Simulation summary

## ilmenite-type MnSnO$_3$ in R$\bar{3}$, -1.5% biaxial strain in the (0001) plane
PBEsol results
unit-cell parameter a: 5.282 angstrom
lattice constant c: 14.64 angstrom
density ρ: 6.246 g cm⁻³
mean nearest-neighbour distance: 2.052 angstrom
smallest first-neighbour distance of manganese: 2.079 angstrom
longest Mn–neighbour distance in the first coordination sphere: 2.285 angstrom
measured: unstrained MnSnO3 (R-3): a = 5.359, c = 14.505 Å (diffraction)

## VMo$_3$Ge$_4$Si$_4$ in Imm2
PBE results
enthalpy of formation: -0.27 eV per atom

## GeSi5 in Imm2, at 6 GPa
HSE06@PBE results
calculated smallest valence-to-conduction band gap at the same k-point: 1.554 eV

## lead tin iodide Pb$_2$SnI$_6$ in P$\bar{3}$m1, +3% biaxial strain in the (0001) plane
HSE06@PBE results
calculated smallest valence-to-conduction band gap at the same k-point: 2.521 eV

## yttrium niobium oxide YNbO$_4$ in Pmn2$_1$
PBEsol results
unit-cell parameter a: 3.558 angstrom
b-axis lattice constant: 7.720 angstrom
lattice constant c: 5.449 angstrom
density ρ: 5.454 g cm⁻³
mean nearest-neighbour distance: 1.986 angstrom
measured: YNbO4 (C2/c): density = 5.52 g/cm³

## Fe-Pt-Pd-Ni compound Fe$_2$PtPdNi$_8$ in P2/m
EAM (force field) results
lowest Γ-point phonon frequency excluding acoustic modes (imaginary reported as negative): 61.86 cm⁻¹

## cadmium telluride CdTe in P6$_4$22
PBEsol results
remark: without LO-TO splitting
maximum zone-center phonon frequency (no LO-TO splitting): 170 cm⁻¹
measured: CdTe (F-43m): highest zone-centre phonon = 141 cm⁻¹ (Raman scattering)

## rock-salt SrS
r2SCAN results
electron effective mass m*: 0.42 m_e

## Ni-Ag-Cu-Sn compound Ni$_4$AgCuSn$_2$ in R$\bar{3}$m, -1.6% biaxial strain in the (0001) plane
PBE results
cell volume per atom: 13.9 Å^3/atom

## potassium chloride KCl
WC results
harmonic mean of the directional hole effective masses: 1.625 m_e

## AlCl3, atomically thin sheet, both in-plane lattice constants changed by +2%
PBEsol results
electron affinity χ: 2.41 eV

## Ag-Al compound AgAl$_3$ in Pm$\bar{3}$m, on the lattice of CuAl3
revPBE results
near-Fermi-level density of states (DOS, window half-width ≈ 0.2 eV): 0.332 states/eV per atom
Fermi-surface average of v$_F$: 12.57 10⁵ m/s

## Cs$_2$Zn$_3$N$_2$S in P6/mmm
PBE results
enthalpy of formation: -0.14 eV per atom

## yttrium scandium aluminum nitride Y$_2$Sc$_2$AlN$_5$ in R3m
SevenNet-l3i5 (machine-learned potential) results
bulk modulus B: 181 GPa

## ZnCdSnO3 in P4mm
r2SCAN+rVV10 results
cell volume per atom: 15.5 Å^3/atom

## LuPb2AsSe6 in P4/mmm
PBEsol results
cell volume per atom: 27.8 Å^3/atom